DFT results

At the PET-OMat-S (machine-learned potential) level, hexagonal Ni6CuAg2In3 (space group P-6m2, hexagonal) shows a formation energy of 0.1 eV/atom. According to PBEsol, cubic Ag3La (space group Fm-3m, cubic) has a theoretical band gap of 0.0 eV. According to PBE+D3(BJ), a 2D sheet of monoclinic ordered Sn0.5Ge0.5S2 (space group P2/m, monoclinic) (1 layer) has an ionization energy of 6.5 eV. At the rSCAN level, trigonal HfZr2W3N6 (space group P3, trigonal) (remark: doubtful: it includes the strain energy of another functional's geometry) shows a formation energy of -1.2 eV/atom. At the PBEsol level, a (10-10) slab of Fe2P-type Pd2Si (22.2 Å film) shows a work function of 4.7 eV. In the lab, Pd2Si (P-62m) shows a work function of 5.1 eV (approximate mid-value of reported values). At the PBE level, neutral antisite aluminum on the gallium sublattice (Al_Ga) (site 3 of 3) in trigonal ordered Ga0.75Al0.25N (space group P3m1, trigonal) (32-atom cell, from the pure elements) (remark: doubtful: it includes the strain energy of another functional's geometry) shows a formation energy of -2.0 eV. According to TASK, neutral antisite gallium on the arsenic sublattice (Ga_As) in zincblende GaAs (32-atom cell) (remark: doubtful: the moment doesn't fit the electron count, so bands are partly filled on this k-mesh) has a net spin moment of the cell of 0.889 μB and a largest spin moment on one atom of 0.114 μB. According to PET-OMat-S+D3(BJ) (machine-learned potential), a phosphorus atom occupying a sulfur lattice site (P_S) in hexagonal ordered AlSe0.5S0.5 (space group P-6m2, hexagonal) (1 in 8) has a substitution energy of 2.0 eV. According to PBEsol, wurtzite AlSb has a volume of 29 Å³/atom. When AlSb (F-43m) is measured, the volume is 28.86 Å³/atom (diffraction). At the HSE06 level, a 2D sheet of trigonal PtS2 (space group P-3m1, trigonal) (3 layers) shows an electron affinity of 4.7 eV. At the PBE level, a (10-11) slab of corundum-type Ga2O3 (8.3 Å film) (remark: doubtful: it includes the strain energy of another functional's geometry) shows a surface energy of 1.5 J/m2. According to LDA, trigonal Sc2VN3 (space group P-3m1, trigonal) has a theoretical band gap of 0.0 eV.